C8H26Al2N4 [P-1], at 3 GPa; r2SCAN+D3(BJ); volume: 6.9 Å³/atom
Zn5Cd3S6Te2 [P3m1], -1.6% biaxial strain in the (0001) plane; SevenNet-0+D3(BJ) (machine-learned potential); volume: 23.2 Å³/atom
W5Ge [Cmmm]; PBEsol; volume: 15.4 Å³/atom
CsLiTeBr4Cl2 [C2], at 4 GPa; HSE06; volume: 30.1 Å³/atom
Zr6GeSb2 [P-62m], P-62m order with 50% unlike pairs; PET-MAD-S 1.6 (machine-learned potential); volume: 22.1 Å³/atom
ordered Sr0.25Ca1.75Ni [P1], +3% biaxial strain in the (100) plane; r2SCAN; volume: 31.1 Å³/atom
InMn2Ta [P4/mmm], spins alternating (110) planes; r2SCAN; volume: 16.7 Å³/atom
WLa6O12 [R-3]; r2SCAN; volume: 16.0 Å³/atom
Cu4Zn2Ni [R3m]; r2SCAN; volume: 11.9 Å³/atom
Al3Ga5N6As2 [Cm]; r2SCAN; volume: 13.4 Å³/atom
Al5BNP3As2 [Pm], +2% biaxial strain in the (100) plane; PBEsol; volume: 18.1 Å³/atom
Pb6CdSnTe8 [P2/m]; PBEsol; volume: 32.3 Å³/atom
NbRuFeIn [F-43m], -1.5% biaxial strain in the (001) plane; BEEF-vdW; volume: 15.3 Å³/atom
CoRuBa2O6 [Fm-3m]; TM; volume: 12.8 Å³/atom
C20H13Br2P [P-1]; rVV10; volume: 11.4 Å³/atom; vs observed: volume = 11.92 Å³/atom (170 K, diffraction)
C14H18Ag2Cl4N2 [C2/m], -3% biaxial strain in the (001) plane; rVV10; volume: 10.7 Å³/atom